Computed values

compound, symmetry, case, method, remark, result, observed
Y3AlN4, No. 166, "(11-20) surface, thickness t = 6.7 Å", HSEsol, -, computed bandgap 1.9 eV, -
Hf2Au, I4/mmm, "Zr substituting for Hf, under -0.75% of biaxial strain in the (001) plane, 1 in 18", DFT-PBEsol, -, ΔE_sub 0.0 eV, -
rocksalt TiN, -, "S at the N position, dopant: S, 25%", DFT-r2SCAN, -, density of states within about 0.4 eV of the Fermi energy 0.565 states/eV per atom, -
In2AlP3, No. 44, "(010) surface, thickness t = 12.2 Å", PBE+D3(BJ), -, computed bandgap 1.3 eV, -
CoPd2Ni, No. 47, "(110) surface, thickness t = 6.4 Å", DFT-PBEsol, "doubtful: the cells may differ in a second way, such as a distortion that only some of them made, so their differences needn't come from the stated change", largest single-site spin moment (m_max) 2.131 Bohr magnetons, -
CsRbSnBr2I4, No. 8, -, SevenNet-0+D3(BJ) (machine-learned potential), -, max. Γ phonon freq. (computed cell) 173.1 cm-1, -
rutile RuO2, -, "F at the O position, 1-in-16 replacement", DFT-PBE, -, density of states within about 0.4 eV of the Fermi energy 0.618 states/eV per atom, -
3R-MoSSe, No. 160, "sheet, number of layers: 4", DFT-r2SCAN, -, computed bandgap 0.0 eV, "MoSSe (P3m1): optical gap = 1.78 eV (film, 1 layer, 0 K, photoluminescence of the neutral exciton)"
Au3AgIn, P3m1, "(11-20) surface, 9.2 Å film", DFT-PBEsol, -, density of states within about 0.2 eV of the Fermi energy 0.361 states/eV per atom, -
CoAgAl4, No. 166, "(11-20) surface, thickness t = 8.3 Å", AM05, doubtful: it includes the strain energy of another functional's geometry, surface energy σ 1.4 J/m², -
Mg3Au, P63/mmc, "(0001) surface, 4.3 Å film", DFT (LDA), -, E_vac − EF 3.2 eV, -
Ti2CoAl3, No. 99, "(110) surface, thickness t = 4.1 Å", DFT-r2SCAN, -, E_vac − EF 4.0 eV, -
B1 ScP, -, "(001) surface, thickness t = 15.9 Å", DFT-PBE, -, density of states within about 0.2 eV of the Fermi energy 0.118 states/eV per atom, -
rocksalt ZnO, -, -, DFT-PBEsol, -, computed bandgap 0.7 eV, ZnO (phase not stated): band gap = 3.2 eV (near room temperature)
Mg2SnSiN4, No. 82, -, DFT-PBE, without LO-TO splitting, top zone-centre optical mode 749 cm-1, -
TaNb2N3, No. 189, "neutral Nb antisite on the Ta site, 36 atoms per supercell, pure elements as reference", DFT-PBEsol, -, energy of formation 0.0 eV, -